DFT results

When thorium dioxide (ThO2) (Fm-3m, cubic) is calculated with r2SCAN+rVV10, the mean atomic volume is 14.5 Å³/atom. Measurements on it find a volume of 14.63 Å³/atom (diffraction). When Ba2EuSbO6 (Fm-3m) is calculated with B3LYP, the calculated band-gap energy is 3.50 eV. When Mn2Mo3O8 (P63mc) is calculated with r²SCAN, the mean atomic volume is 11.4 Å³/atom. Experimentally, it has a volume of 11.50 Å³/atom (diffraction). We ran RPBE on wurtzite-derived zinc silicon nitride and found that its calculated band-gap energy is 3.06 eV. When scheelite strontium tungstate (I41/a, tetragonal) (structure from r2SCAN relaxation) is calculated with HLE17, the calculated band-gap energy is 4.57 eV. We ran SCAN on cadmium orthosilicate (Cd2SiO4) (Fddd, orthorhombic) and found that its formation energy per atom is -2.07 eV atom⁻¹. We ran optB86b-vdW on cubic Laves phase Ir2Lu and found that its lattice constant a is 7.469 Å. Measurements on Ir2Lu (Fd-3m) find a = 7.453 Å (diffraction). We ran r²SCAN on BiVO2(SeO3)2 (P21/c) and found that its calculated smallest direct band-gap energy Eg,dir is 2.71 eV. We ran HSEsol on delafossite CrPdO2 and found that its site-resolved spin magnetic moment of Cr is 2.39 μB. Measurements on it find an ordered moment of 2.2 μB (for Cr, at 2 K, by neutron diffraction, on a single crystal). We ran SCAN on Sn2Ta2O7 (Fd-3m) and found that its lattice constant a is 10.607 Å. In experiments on it, a = 10.48 Å (diffraction). When AlNb4C3 (P63/mmc, hexagonal) is calculated with revPBE, the elastic constant C33 is 338 GPa, the elastic constant C44 is 155 GPa and the elastic constant C66 is 149 GPa. When cubic Laves phase Cr2Zr is calculated with GGA-PBE, the K0 is 180 GPa. In the lab, it shows a bulk modulus of 162 GPa (C15). We ran optB88-vdW on Fe3Si (Fm-3m) and found that its K0 is 220 GPa. We ran DFT-LDA on C15 V2Hf (Fd-3m, cubic) and found that its mean atomic volume is 15.1 Å³/atom. In experiments on V2Hf (Fd-3m), the volume is 16.80 Å³/atom (diffraction). When Th3P4-type Nd3Te4 is calculated with MS2, the mean atomic volume is 29.8 Å³/atom. Experiment gives it a volume of 29.95 Å³/atom (diffraction). We ran revTPSS on L12 In3Yb and found that its lattice constant a is 4.535 Å. Experiment gives it a = 4.611 Å (diffraction). We ran revPBE on layered perovskite distrontium ruthenate and found that its lattice constant a is 3.915 Å and its unit-cell parameter c is 12.973 Å. Measurements on it find a = 3.875, c = 12.728 Å (K2NiF4 type). When Na3MoO4Cl (P4/nmm) is calculated with HSE, the calculated band-gap energy is 6.07 eV. When KGaSnSe4 (I222) is calculated with B3LYP, the lattice constant a is 6.593 Å, the lattice constant b is 8.804 Å and the unit-cell parameter c is 8.630 Å. We ran r²SCAN on perovskite samarium scandate and found that its lattice constant a is 5.772 Å, its lattice constant b is 7.969 Å and its unit-cell parameter c is 5.516 Å. In the lab, it shows a = 5.759, b = 7.963, c = 5.528 Å (orthorhombic perovskite, Pnma setting, powder X-ray diffraction, on the paper's own axes). We ran PET-OMATPES (a learned potential that was trained on r2SCAN), at its own relaxed structure and not DFT's on nickel subsulfide (Ni3S2) (R32, rhombohedral) and found that its formation energy per atom is -0.42 eV atom⁻¹. Measurements on it find a formation enthalpy of -203 kJ/mol (trigonal, 298 K). When BiCu3O8Se2Cl (Pmmn, orthorhombic) is calculated with r2SCAN+D3, the lattice constant a is 6.301 Å, the lattice constant b is 9.626 Å and the unit-cell parameter c is 7.200 Å. Measurements on BiCu3O8Se2Cl (Pmmn) find a = 6.354, b = 9.63, c = 7.22 Å (diffraction, on the paper's own axes). We ran HSE06+D3 on clinopyroxene CrLiGe2O6 (P21/c, monoclinic) and found that its lattice constant a is 9.466 Å, its lattice constant b is 8.659 Å, its unit-cell parameter c is 5.296 Å and its crystallographic angle β is 102.98 degrees. As measured, CrLiGe2O6 (P21/c) has a = 9.792, b = 8.715, c = 5.335 Å (monoclinic pyroxene, low-temperature, 2 K, neutron powder diffraction, on the paper's own axes). When Co3Sn2S2 (R-3m) is calculated with r2SCAN+D4, the mean atomic volume is 15.2 Å³/atom. In the lab, it shows a volume of 15.54 Å³/atom (diffraction).